trigonal Mg2N2Sr (space group P-3m1) / PBEsol / average volume per atom 14 Å³ per atom
trigonal LaLi3Sb2 (space group P-3m1) / MS1 / average volume per atom 23 Å³ per atom
monoclinic BrSeV (space group P21/m) / HSE06+D3(BJ) / average volume per atom 22 Å³ per atom
orthorhombic Ag8HfMg2Ti (space group Immm) / GAM / average volume per atom 19 Å³ per atom
TaIr2B4 (space group Immm) / PET-OMat-S (machine-learned potential) / average volume per atom 10 Å³ per atom
monoclinic Se3Zr (space group P21/m), -1.5% (001) biaxial strain / HSE06+D3(BJ) / average volume per atom 22 Å³ per atom; vs lab value: unstrained Se3Zr (P21/m): volume = 23.89 Å³/atom (diffraction)
triclinic Hf2S8SeTe (space group P-1) / HSE06+D3(BJ) / average volume per atom 21 Å³ per atom
ZnV2O6 (space group Amm2), +1% biaxial strain in the (001) plane / r2SCAN / average volume per atom 15 Å³ per atom; vs lab value: unstrained ZnV2O6 (C2): volume = 11.07 Å³/atom (diffraction)
rhombohedral BaCaF2 (space group R-3m), under uniaxial strain of +1.6% in the [11-20] direction / SevenNet-l3i5+D3(BJ) (machine-learned potential) / average volume per atom 25 Å³ per atom
zinc-blende InP (space group F-43m), +1% biaxial strain in the (110) plane / LDA / average volume per atom 25 Å³ per atom; vs lab value: unstrained InP (F-43m): volume = 25.27 Å³/atom (diffraction)
trigonal Pb2SSe2Zn (space group P3m1) / PBEsol / average volume per atom 30 Å³ per atom
trigonal Cd3Mg3Se2Te4 (space group P3m1), +0.5% (0001) biaxial strain / r2SCAN / average volume per atom 32 Å³ per atom
tetragonal N (space group P42/mnm) / r2SCAN+D3(BJ) (remark: doubtful: two programs disagree under rev-vdW-DF2) / average volume per atom 19 Å³ per atom
rhombohedral CoGe2HfSi2 (space group R3m) / r2SCAN / average volume per atom 16 Å³ per atom
orthorhombic Ir2NbZr2 (space group Immm) / HSE06 / average volume per atom 19 Å³ per atom
monoclinic O6PbSr2Zr (space group Pm) / r2SCAN+rVV10 / average volume per atom 19 Å³ per atom